DFT results

Formula, Symmetry, System, Method, Remark, Result, measured
CoCrGe2, P21, -2% uniaxial strain along [001], PBE, -, "mean density of states in a window of roughly ±0.2 eV centred on EF 0.730 states/eV per atom; spin polarisation near the Fermi level -14.55 %; highest spin moment of any atom 0.862 μ_B; E(ε) − E(0) 3.052 meV atom⁻¹; uniaxial stress (+ tensile, − compressive) -3.749 GPa", -
Ta2Nb2AsP3, C2, -2% uniaxial strain along [100], r2SCAN, doubtful, mean density of states in a window of roughly ±0.2 eV centred on EF 0.095 states/eV per atom, -
Pb5C3Ge2, P3m1, at 1.5 GPa, PBEsol, -, mean density of states in a window of roughly ±0.2 eV centred on EF 0.288 states/eV per atom, -
AuS, F-43m, -, PBEsol, -, mean density of states in a window of roughly ±0.2 eV centred on EF 0.756 states/eV per atom; mean Fermi velocity ⟨vF⟩ 5.616 10⁵ m/s; polycrystalline shear modulus in the Voigt-Reuss-Hill approximation 6.90 GPa; Hill-averaged Young's modulus 20.19 GPa; energy difference ΔE with respect to the wurtzite phase 0.85 meV atom⁻¹; Hill-averaged Poisson ratio 0.463, -
rhombohedral Au3Cu3Sn2, No. 166, -, PBE, -, mean density of states in a window of roughly ±0.2 eV centred on EF 0.267 states/eV per atom, -
monoclinic ordered PtSi0.25Ge0.75, No. 6, "biaxial ε∥ = +0.5%, (010) plane", PW91, -, mean density of states in a window of roughly ±0.2 eV centred on EF 0.244 states/eV per atom, -
RuPt2, Immm, -, LDA (VWN), -, mean density of states in a window of roughly ±0.2 eV centred on EF 1.596 states/eV per atom; mean Fermi velocity ⟨vF⟩ 3.395 10⁵ m/s, -
hexagonal NbSe2Te2Y, No. 187, fixed InNbSe2Te2 cell, r2SCAN+D3(BJ), -, mean density of states in a window of roughly ±0.2 eV centred on EF 1.091 states/eV per atom, -
rhombohedral CHf5N4, No. 166, -, PBEsol, -, mean density of states in a window of roughly ±0.2 eV centred on EF 0.272 states/eV per atom, -
MoCrSi2, P21, -0.8% biaxial strain in the (001) plane, PBEsol, -, mean density of states in a window of roughly ±0.2 eV centred on EF 0.887 states/eV per atom; spin polarisation near the Fermi level 3.21 %; E(ε) − E(0) 2.315 meV atom⁻¹; average in-plane stress (σxx + σyy)/2 (tensile > 0) -3.424 GPa, -
monoclinic CoGe2Ni3Si2, No. 6, -, PBE, -, mean density of states in a window of roughly ±0.2 eV centred on EF 0.285 states/eV per atom, -
Sn3Si7, R3m, -1% biaxial strain in the (0001) plane, PBEsol, -, mean density of states in a window of roughly ±0.2 eV centred on EF 0.084 states/eV per atom; E(ε) − E(0) 2.360 meV atom⁻¹; average in-plane stress (σxx + σyy)/2 (tensile > 0) -1.567 GPa, -
AuCu3Sn4, C2/m, -0.8% biaxial strain in the (001) plane, PBEsol, -, mean density of states in a window of roughly ±0.2 eV centred on EF 0.312 states/eV per atom; E(ε) − E(0) 1.219 meV atom⁻¹; average in-plane stress (σxx + σyy)/2 (tensile > 0) -1.255 GPa, -
trigonal Cu2FI, No. 156, -, PBE+D3(BJ), doubtful, mean density of states in a window of roughly ±0.2 eV centred on EF 0.059 states/eV per atom, -
hexagonal CuMgO2, No. 187, "biaxial ε∥ = +1%, (0001) plane", r2SCAN, -, mean density of states in a window of roughly ±0.2 eV centred on EF 0.430 states/eV per atom; mean Fermi velocity ⟨vF⟩ 2.855 10⁵ m/s; average in-plane stress (σxx + σyy)/2 (tensile > 0) 2.242 GPa, -
tetragonal Co2Mn2N, No. 123, "biaxial ε∥ = +1%, (110) plane", PBEsol, -, mean density of states in a window of roughly ±0.2 eV centred on EF 1.308 states/eV per atom; spin polarisation near the Fermi level 3.76 %; highest spin moment of any atom 1.822 μ_B; E(ε) − E(0) 1.532 meV atom⁻¹; average in-plane stress (σxx + σyy)/2 (tensile > 0) 3.104 GPa, -
cubic CoPd, No. 221, -, PW91, -, mean density of states in a window of roughly ±0.2 eV centred on EF 1.708 states/eV per atom; mean Fermi velocity ⟨vF⟩ 2.352 10⁵ m/s; spin polarisation near the Fermi level -88.50 %; highest spin moment of any atom 1.952 μ_B; total energy with respect to the P-6m2 structure 86.97 meV atom⁻¹, "Co0.5Pd0.5 (alloy, Fm-3m): ordered moment = 1.97 μB (for Co, magnetic diffuse neutron scattering)"
hexagonal bismuth monoselenide (BiSe), No. 194, -, LDA, -, mean density of states in a window of roughly ±0.2 eV centred on EF 0.498 states/eV per atom; mean Fermi velocity ⟨vF⟩ 8.517 10⁵ m/s; total energy with respect to the P-3m1 structure 184.0 meV atom⁻¹, -
B4N3Sb, Pmm2, -, PBE, -, mean density of states in a window of roughly ±0.2 eV centred on EF 0.131 states/eV per atom, -
tetragonal CaO3Os, No. 140, -, r2SCAN, -, mean density of states in a window of roughly ±0.2 eV centred on EF 0.519 states/eV per atom, -
monoclinic AgAl5, No. 10, -, PBE+D3, "doubtful: the k-mesh, or the interpolation on it, may be too coarse", mean density of states in a window of roughly ±0.2 eV centred on EF 0.367 states/eV per atom, -
monoclinic ordered NiGe0.25Si0.75, No. 6, -, PBE, -, mean density of states in a window of roughly ±0.2 eV centred on EF 0.271 states/eV per atom, -
Sr2HfRuO6, I4/m, -, PBEsol, -, mean density of states in a window of roughly ±0.2 eV centred on EF 0.268 states/eV per atom; spin polarisation near the Fermi level -91.89 %; highest spin moment of any atom 1.381 μ_B, -
monoclinic ordered Sn0.5Si1.5GeC, No. 8, uniaxially strained by +1% along [001], GFN1-xTB (tight binding), -, "mean density of states in a window of roughly ±0.2 eV centred on EF 0.073 states/eV per atom; E(ε) − E(0) 0.771 meV atom⁻¹; uniaxial stress (+ tensile, − compressive) 1.389 GPa", -